* GaB5Sb5As (space group Cm): PBE mean atomic volume 19.1 Å³/atom
* TaMo intermetallic (space group #65), (100) surface, 6.4 Å thin film: PBEsol DOS near EF (about ±0.2 eV) 1.774 states/eV per atom
* Ba3LaAs2 (space group C2/m), Pb substituting for As, 1 in 10: PBE DOS near EF (about ±0.4 eV) 0.721 states/eV per atom
* karrooite (magnesium dititanate), (001) surface, 15.0 Å thin film: revTPSS electron affinity 3.62 eV
* tribarium silicate (space group #140): PBEsol mean atomic volume 16.2 Å³/atom [experimental value: volume 16.62 Å³/atom (diffraction)]
* OsFe2NiB4 (osmium iron nickel boride) (space group #6): PBE average nearest-neighbor distance around Fe (CN = 7) 2.164 Å, average nearest-neighbor distance around Ni (CN = 7) 2.252 Å
* ordered W0.5Mo0.5SSe (space group #187), F replacing S (FS), substitution level 1/8: HSE06+D3(BJ)-ATM total spin moment ms of the cell 1 Bohr magnetons, maximum spin magnetic moment on a single atom 0.309 Bohr magnetons
* palladium, (110) surface, 8.2 Å thin film: LDA (remark: doubtful: the average over energy may be far from the value at the Fermi level itself, and can even change the other way) DOS near EF (about ±0.2 eV) 2.239 states/eV per atom